HfV2Se4 (Imma)
functional: DFT (PBEsol)
calculated band gap: 0.00 eV

KHI2 (I4/mcm)
functional: PBEsol+D3(BJ)
calculated band gap: 3.69 eV

BeHg2Te3 (P3m1)
functional: evGW@r²SCAN
calculated band gap: 0.64 eV

PbS2 (lead(IV) sulfide) (Pnnm)
functional: rSCAN
calculated band gap: 0.74 eV

MgCd2ZnSe4 (Pm)
functional: DFT (PBEsol)
calculated band gap: 1.02 eV

SiSe2F5 (C2/m), +0.75% shear, axes [100] and [010]
functional: DFT-LDA
calculated band gap: 0.00 eV

Au4Ni3 (I4/mmm)
functional: r2SCAN meta-GGA
calculated band gap: 0.00 eV

NaAsS2 (C2/c)
functional: HSE06 hybrid DFT
calculated band gap: 1.83 eV
observed: NaAsS2 (P21/c): band gap = 2.23 eV